Sc6Sn2SiTe3 (C2/m), at 1 GPa | r2SCAN | lattice constant a: 7.090 Å | lattice constant b: 12.27 Å | lattice constant c: 7.178 Å | density: 5.172 g/cm³ | mean distance to the nearest neighbour: 2.815 Å | shortest distance from Sn to its first shell of neighbours: 2.869 Å
LaTaO4 (Cmc21) | r2SCAN | lattice constant a: 3.952 Å | lattice constant b: 14.71 Å | lattice constant c: 5.649 Å | density: 7.763 g/cm³ | mean distance to the nearest neighbour: 2.021 Å | shortest distance from La to its first shell of neighbours: 2.387 Å [experimental value: a = 3.931, b = 14.793, c = 5.618 Å (diffraction, on the paper's own axes)]
trigonal SrSbBiO6 (P312, No. 149), +1.5% uniaxial strain along [11-20] | r2SCAN | lattice constant a: 5.428 Å | lattice constant c: 5.352 Å | density: 6.189 g/cm³ | mean distance to the nearest neighbour: 2.075 Å | shortest distance from Bi to its first shell of neighbours: 2.107 Å | longest distance from Bi to its first shell of neighbours: 2.119 Å
tetragonal LuInV2O8 (I-4, No. 82) | PBEsol | lattice constant a: 4.925 Å | lattice constant c: 10.93 Å | density: 6.508 g/cm³ | mean distance to the nearest neighbour: 1.816 Å
orthorhombic MgZrCo (Cmcm, No. 63), at 9 GPa | r2SCAN | lattice constant a: 3.073 Å | lattice constant b: 16.50 Å | lattice constant c: 3.950 Å | density: 5.786 g/cm³ | mean distance to the nearest neighbour: 2.530 Å | shortest distance from Mg to its first shell of neighbours: 2.518 Å
monoclinic RbGaBr3 (C2/m, No. 12) | r2SCAN | lattice constant a: 12.83 Å | lattice constant b: 7.520 Å | lattice constant c: 8.464 Å | density: 3.537 g/cm³ | mean distance to the nearest neighbour: 2.626 Å | β of the conventional cell: 114.7 °
tetragonal GeSi7 (P-4m2, No. 115) | r2SCAN | lattice constant a: 3.866 Å | lattice constant c: 10.92 Å | density: 2.739 g/cm³ | mean distance to the nearest neighbour: 2.362 Å | shortest distance from Ge to its first shell of neighbours: 2.389 Å | longest distance from Ge to its first shell of neighbours: 2.389 Å
tetragonal PdAuSn4 (P4/mmm, No. 123) | r2SCAN | lattice constant a: 4.689 Å | lattice constant c: 6.542 Å | density: 8.983 g/cm³ | mean distance to the nearest neighbour: 2.839 Å